crystal & symmetry & case & functional & result & experiment \\
\hline
TiNbRu2 & P4/mmm, tetragonal & - & DFT-PBEsol & unit-cell edge length a 4.373 angstrom; unit-cell edge length c 3.097 angstrom; density ρ 9.614 g/cc; mean nearest-neighbour distance 2.679 angstrom; mean separation ⟨d⟩ between ruthenium and its 8 closest neighbors 2.679 angstrom & - \\
MoSTe & R3m, rhombohedral & - & r2SCAN+D3(BJ) & unit-cell edge length a 3.350 angstrom; unit-cell edge length c 19.52 angstrom; density ρ 6.711 g/cc; mean nearest-neighbour distance 2.519 angstrom; mean spacing of neighbouring layers 6.507 angstrom & - \\
NaMo3S3 & P63/m, hexagonal & - & DFT-PBE & unit-cell edge length a 8.522 angstrom; unit-cell edge length c 4.432 angstrom; density ρ 4.849 g/cc; mean nearest-neighbour distance 2.591 angstrom; minimum interatomic distance 2.489 angstrom & - \\
SiC & I-4m2 & under -1.2% of biaxial strain in the (001) plane & DFT-PBE & unit-cell edge length a 3.060 angstrom; unit-cell edge length c 4.426 angstrom & - \\
Ge2SiC & Cm, monoclinic & gallium-for-germanium substitution (GaGe) (next to 3 C and 1 Ge), 6.25% Ga-doped & DFT-PBEsol & unit-cell edge length a 12.22 angstrom; lattice parameter b 3.481 angstrom; unit-cell edge length c 6.064 angstrom; average bond length at the dopant site (4 nearest neighbors) 2.252 angstrom; volume change per atom -0.593 % & - \\
lautite (CuAsS) & Pnma, orthorhombic & - & DFT (r2SCAN) & unit-cell edge length a 11.34 angstrom; lattice parameter b 3.770 angstrom; unit-cell edge length c 5.410 angstrom & a = 11.347, b = 3.753, c = 5.453 Å (298 K, diffraction, on the paper's own axes) \\
GdLi & Pm-3m, cubic & - & DFT-PBEsol & unit-cell edge length a 3.686 angstrom; density ρ 5.443 g/cc; mean nearest-neighbour distance 3.192 angstrom; minimum interatomic distance 3.192 angstrom & - \\
ordered CdS0.6Se0.4 & R3m, rhombohedral & indium-for-cadmium substitution (InCd) (site 1 of 5), 6.67% In-doped & DFT-PBEsol & unit-cell edge length a 4.215 angstrom; unit-cell edge length c 51.53 angstrom; average bond length at the dopant site (4 nearest neighbors) 2.593 angstrom; volume change per atom 1.150 % & - \\